Within r2SCAN, SrCu2Ga (R-3m) is found to have a bulk modulus of 60 GPa.
cubic Hg2Nb2O7 (Fd-3m, #227) was studied in r²SCAN+rVV10, where its energy of formation equals -2.06 eV per atom.
Within r2SCAN, orthorhombic BiV3O9 (C2221, #20) is found to have a depth of the self-trapped electron's level of 1.58 eV and an electron self-trapping energy of 0.67 eV.
Within r2SCAN, hexagonal NdZnIn (P63/mmc, #194) (remark: 4f levels left out) is found to have a calculated band gap of 0.00 eV.
Sr23RhHf4O32 (Amm2) was studied in r2SCAN, where its volume equals 17.2 Å³ per atom.
Within r2SCAN, Ti8O2N3 (C2/m) is found to have a net moment of 0.00 μB per atom.
Ar_i in orthorhombic CoAl4 (Cmmm, #65) was studied in r2SCAN, where its volume that one added Ar atom takes up equals 26.6 Å³ and its change of the cell's net moment with one Ar atom added equals 0.00 μB.
Within r2SCAN, the (10-10) surface plane of hexagonal Ir3Zn (P63/mmc, #194) is found to have a work function of 5.04 eV.
Within r²SCAN+rVV10, orthorhombic CoNiB (Fmmm, #69) is found to have an energy of formation of -0.23 eV per atom.
Within r2SCAN, tetragonal AgInS2 is found to have an energy of formation of -0.58 eV per atom.
Within r2SCAN, tetragonal PtSi (P4/nmm, #129) is found to have a net moment of 0.00 μB per atom.
Within r2SCAN, hexagonal Zr2TcFe3 (P63/mmc, #194) is found to have a volume of 15.4 Å³ per atom.
monoclinic Ge5Se6 (C2/m, #12) was studied in HSE06, where its calculated band gap equals 0.00 eV.
cubic CrN was studied in r²SCAN+U, where its bulk modulus equals 270 GPa. As measured, it has a bulk modulus of 257 GPa (powder, 300 K, synchrotron X-ray diffraction in a large-volume press).
rhombohedral Cs2AgIn3F12 (R-3m, #166) (atoms: as cut) was studied in G0W0@r²SCAN, where its calculated band gap by G0W0 equals 5.81 eV.
Within r2SCAN, C15 ZrZn2 (Fd-3m) is found to have a density of 7.42 g/cm³, an energy above competing phases of -52 meV/atom, a cohesive energy of 3.25 eV/atom and a states at Fermi level of 0.44 per eV per atom. In experiments on it, the density is 7.16 g/cm³ (cubic).
Within HSE06, ThGeO4 (I41/a) is found to have a calculated least direct gap of 6.02 eV.
Within r2SCAN, the (210) surface of ZrMnGe (Pnma) is found to have an adsorption energy of whole H2O in r2SCAN of -1.00 eV.
Within r²SCAN+U, K2FeF5 (C2/m) is found to have a largest atomic moment of 4.03 μB, a magnetisation of 0.00 T and a lead of parallel spins over the best other order of -39 meV per magnetic atom. Experiment gives K2FeF5 (Pna21) an ordered moment of 3 μB (for Fe, neutron diffraction).
CaTi16C8As7 (P-6m2) was studied in r2SCAN, where its shear modulus equals 79 GPa and its Young's modulus equals 203 GPa.
NiCu2 (P-3m1) was studied in r2SCAN, where its bulk modulus equals 184 GPa.
Within r2SCAN, tetragonal NaGdO2 (I41/amd, #141) is found to have a density of 6.22 g/cm³, an energy above competing phases of -117 meV/atom and a cohesive energy of 5.65 eV/atom.
Interstitial Ni in Sr4Ti3O10 (I4/mmm) was studied in r²SCAN, against HSE06's band edges, where its defect's deepest level, from the nearer band edge equals 1.07 eV.
cubic VCo (Pm-3m, #221) was studied in r2SCAN, where its net moment equals 0.98 μB per atom.
copper metaborate CuB2O4 was studied in r²SCAN+U, where its density equals 4.00 g/cm³ and its energy above competing phases equals -53 meV/atom. In the lab, CuB2O4 (I-42d) shows a density of 3.859 g/cm³ (298 K).
The (11-20) surface plane of rhombohedral Sc2Ni3Ir (R-3m, #166) (without spin polarization) was studied in r2SCAN, where its surface energy equals 2.17 J/m².
The (010) surface plane of orthorhombic Ag2HgSiO4 (Fmm2, #42) was studied in the study of adsorption in HSE06+D4 (starting from r²SCAN's structures), where its adsorption energy of CO by HSE06+D4 equals -1.17 eV.
The (001) surface plane of tetragonal GdMnGe (P4/nmm, #129) was studied in RPBE, where its adsorption energy of H by RPBE equals -0.37 eV, its adsorption energy of N by RPBE equals -0.46 eV and its adsorption energy of H less that of N by RPBE equals 0.10 eV.
Within r2SCAN, interstitial F in SrGd2O4 (Pnma) (remark: with one O atom pushed out of its site) is found to have a volume that one added F atom takes up of 10.9 Å³.
Within HSE06, cubic ordered Ga0.25Al0.75As (I-43m, #217) is found to have a calculated least direct gap of 2.08 eV. Measurements on Ga0.25Al0.75As (alloy, F-43m) find a smallest direct gap of 2.42 eV (300 K, Schottky barrier photoresponse).
Within r²SCAN+U+rVV10, MnSnI4 (C2/m) is found to have a largest atomic moment of 4.64 μB, a magnetisation of 0.00 T and a lead of parallel spins over the best other order of -1 meV per magnetic atom.
Within r²SCAN+rVV10, the (0001) surface plane of trigonal BiGaTeO6 (P-31c, #163) is found to have a surface energy of 0.95 J/m².